First-principles data

Within DFT-r2SCAN, ZnPdCa [Pnma] is found to have a formation energy per atom of -0.64 eV/atom.
PbSn3Te4 [Pm-3m] was studied in r²SCAN+rVV10, where its formation energy per atom equals -0.33 eV/atom.
Rb2Pb2Se3 [P21/c] was studied in r²SCAN+rVV10, where its formation energy per atom equals -0.94 eV/atom.
Ti₂Si₃ [Fmmm] was studied in DFT-PBEsol, where its formation energy per atom equals -0.64 eV/atom.
Within DFT-r2SCAN, HgAc₂S₄ [I4̄2d] is found to have a formation energy per atom of -1.80 eV/atom.
Within DFT-r2SCAN, NiScSi [Pnma] is found to have a formation energy per atom of -0.91 eV/atom.
ordered ZnSe₀.₂₅S₀.₇₅ [P4̄3m] was studied in DFT-r2SCAN, where its formation energy per atom equals -0.94 eV/atom.
Within DFT-r2SCAN, La12Ni6Cd [Im-3] is found to have a formation energy per atom of -0.26 eV/atom.
Sn₁₅Zn₈GeO₄₀ [Cm] was studied in r²SCANh, where its formation energy per atom equals -1.72 eV/atom.
Within r²SCAN+rVV10, Th₅PSe₄ [I4/mmm] is found to have a formation energy per atom of -1.75 eV/atom.
Within DFT-r2SCAN, TaHf₄ScGe₄ [P4/m] is found to have a formation energy per atom of -0.72 eV/atom.
Bi₈Ga₁₅VP₈ [C2] was studied in r²SCAN+rVV10, where its formation energy per atom equals -0.17 eV/atom.
Within DFT-r2SCAN, CaAuO2 [C2/m] is found to have a formation energy per atom of -1.71 eV/atom.
Within DFT-PBEsol, Bi4InTe7 [P-3m1] is found to have a formation energy per atom of -0.22 eV/atom.
Within DFT-r2SCAN, PdNb₂Ta₂ [Fmmm] is found to have a formation energy per atom of -0.13 eV/atom.
Within DFT-r2SCAN, Mg₃Nd₅Ca [P6₃/mcm] is found to have a formation energy per atom of -0.01 eV/atom.
Hf₃C₂ [C2/m] was studied in DFT-r2SCAN, where its formation energy per atom equals -0.94 eV/atom.
Within r²SCAN+rVV10, W₂B [I4/mcm] is found to have a formation energy per atom of -0.28 eV/atom. In the lab, W2B (I4/mcm) shows a formation enthalpy of -65.3 kJ/mol (tetragonal C16 CuAl2-type, 298 K).
Within DFT-r2SCAN, gamma-CuTi is found to have a formation energy per atom of -0.14 eV/atom. Measurements on CuTi (P4/nmm) find a formation enthalpy of -22.25 kJ/mol, or -0.1153 eV/atom (calorimetry).
Within DFT-r2SCAN, Mo3Re2C [P4132] is found to have a formation energy per atom of 0.00 eV/atom.
CdCu₂GeTeS₃ [Cm] was studied in r²SCAN+rVV10, where its formation energy per atom equals -0.41 eV/atom.
TiLaGe₃ [P6₃/mmc] was studied in DFT-r2SCAN, where its formation energy per atom equals -0.78 eV/atom.
Within DFT-r2SCAN, Zn₂Ni₅Ta [I4/mmm] is found to have a formation energy per atom of -0.30 eV/atom.
Ga₂Mg₄Lu [Cmmm] was studied in DFT-r2SCAN, where its formation energy per atom equals -0.23 eV/atom.